DFT results

* paramelaconite (Cu4O3): HSE06 hybrid DFT spin moment of Cu 0.71 μB; vs measured: ordered moment = 0.46 μB (single crystal, for Cu, single-crystal neutron diffraction)